Simulation summary

Calculations on Al$_{2}$CsOF$_{5}$ (#119) (temperature: 300) with self-consistent phonons (a learned potential corrected by r2SCAN, on DFT's structure as the potential relaxed it when warm) yield a lowest static frequency in the superlattice at 300 K by SCPH in a potential corrected to r2SCAN of 48 cm⁻¹, a static frequency of the softest mode that doubles the cell at 300 K by SCPH in a potential corrected to r2SCAN of 48 cm⁻¹, a static frequency of the lowest optical mode at Γ at 300 K by SCPH in a potential corrected to r2SCAN of 67 cm⁻¹, a static frequency of the lowest optical mode at Γ, if it's polar, at 300 K by SCPH in a potential corrected to r2SCAN of 67 cm⁻¹, an anharmonicity σ at 300 K by SCPH in a potential corrected to r2SCAN of 0.23 and a volume at 300 K by SCPH in a potential corrected to r2SCAN of 13.28 Å³ per atom. With DFT-HSE06, we obtain for Cd$_{3}$Te$_{2}$Br$_{2}$ (#115) a theoretical band gap of 1.89 eV. Calculations on GeSb (#225) with DFT-r2SCAN yield a magnetic moment of 0.00 μB/atom. Calculations on Hf3Ni3Sb4 (I-43d) with r2SCAN+rVV10 yield a formation energy of -0.63 eV/atom. With DFT-r2SCAN, we obtain for Al$_{3}$NiLi$_{2}$ (#164) a density of 3.27 g/cm³, an energy above competing phases of 80 meV/atom, a cohesive energy of 3.40 eV/atom and a states at Fermi level of 0.19 per eV per atom. With linear response in PBEsol, we obtain for full-Heusler Ga$_{2}$IrLi an electron-phonon coupling λ of 0.80. Experiment gives Ga2IrLi (Fm-3m) an electron–phonon coupling constant of 0.57 (polycrystal, by McMillan's formula, inverted McMillan formula from Tc and the Debye temperature). With G0W0 with spin-orbit coupling, we obtain for RbCl$_{3}$ (#205) a theoretical band gap of 5.82 eV. Calculations on Ti$_{3}$C$_{2}$As (#194) with isotropic Eliashberg theory in PBEsol yield a superconducting temperature by isotropic Eliashberg theory of 6.4 K. Calculations on Cs2CeCl6 (Fm-3m) with r2SCAN+rVV10 yield a volume of 32.1 Å³/atom. Measurements on Cs2CeCl6 (P-3m1) find a volume of 32.48 Å³/atom (diffraction). With r2SCAN+rVV10, we obtain for TaIn$_{3}$F$_{6}$ (#162) a volume of 19.3 Å³/atom. With DFT-r2SCAN, we obtain for PtRb$_{2}$Cl$_{4}$ (#123) a density of 3.70 g/cm³, an energy above competing phases of 0 meV/atom and a cohesive energy of 3.36 eV/atom. With DFT-r2SCAN, we obtain for ZrSiS (#166) a formation energy of -1.13 eV/atom. With G0W0 with spin-orbit coupling, we obtain for BiRb$_{2}$H (#62) a theoretical band gap of 1.39 eV. With r2SCAN+rVV10, we obtain for Be$_{3}$PtIr (#107) a magnetic moment of 0.00 μB/atom. Calculations on Be$_{2}$C (#225) with a learned potential, quasi-harmonic to first order, on a structure that the potential relaxed and DFT didn't yield a mean linear thermal expansion at 300 K by a learned potential of 6.9 10⁻⁶/K, a mean linear thermal expansion from 300 to 1000 K by a learned potential of 10.7 10⁻⁶/K, a mean Grüneisen parameter at 300 K by a learned potential of 1.32, a thermal pressure coefficient at 300 K by a learned potential of 4.10 MPa/K, a thermal expansion along a at 300 K by a learned potential of 6.9 10⁻⁶/K and a thermal expansion along b at 300 K by a learned potential of 6.9 10⁻⁶/K. Experiment gives it a linear thermal expansion coefficient of 10.5 10⁻⁶/K (293 to 973 K, mean) and a linear thermal expansion coefficient of 10 10⁻⁶/K (mean from room temperature to an upper limit between 540 and 980 C). With r2SCAN, from the optical spectrum, we obtain for Lu2YS4 (Cmmm) a plasma energy of the free electrons of 3.93 eV.